First-principles data

* Cs2Cu7Sb2 (space group P321): vdW-DF3-opt2 average volume per atom 25.1 Å3/atom
* O12Sb6W (space group R-3, no. 148): r2SCAN average volume per atom 20.4 Å3/atom
* F16Sr3Th3 (space group P31m, no. 157): r2SCAN+rVV10 average volume per atom 14.3 Å3/atom
* In2KN4V (space group P3_121, no. 152): r2SCAN average volume per atom 14.9 Å3/atom
* Hf3Hg2N5PbSc3 (space group P3m1, no. 156): r2SCAN average volume per atom 15.1 Å3/atom
* lanthanum tantalate (space group I4_1/amd, no. 141): r2SCAN average volume per atom 16.6 Å3/atom [measured: LaTaO4 (Cmc21): volume = 13.72 Å³/atom (diffraction)]
* GeLaLiS3 (space group Pnma, no. 62): r2SCAN+rVV10 average volume per atom 21.0 Å3/atom
* NiRhV (space group Imm2, no. 44): r2SCAN average volume per atom 12.4 Å3/atom
* Hf4N2Zn (space group Cmcm, no. 63): r2SCAN average volume per atom 14.9 Å3/atom
* AlGd3O (space group Pm-3m, no. 221): r2SCAN average volume per atom 21.9 Å3/atom
* silicon carbide (space group Pnma, no. 62): r2SCAN average volume per atom 10.5 Å3/atom [measured: SiC (R3m): volume = 10.33 Å³/atom (diffraction)]
* ordered Ba0.5Sr0.5Si2 (space group Pnma, no. 62): r2SCAN+rVV10 average volume per atom 27.1 Å3/atom
* AgBa3F48P8 (space group Fmm2, no. 42): r2SCAN average volume per atom 14.8 Å3/atom
* BiKTe2 (space group Fd-3m, no. 227): r2SCAN average volume per atom 36.9 Å3/atom
* B2LaO10Si2Y (space group Pc, no. 7): HSE06 average volume per atom 11.1 Å3/atom
* N8Ti7 (space group R-3m, no. 166): r2SCAN average volume per atom 9.5 Å3/atom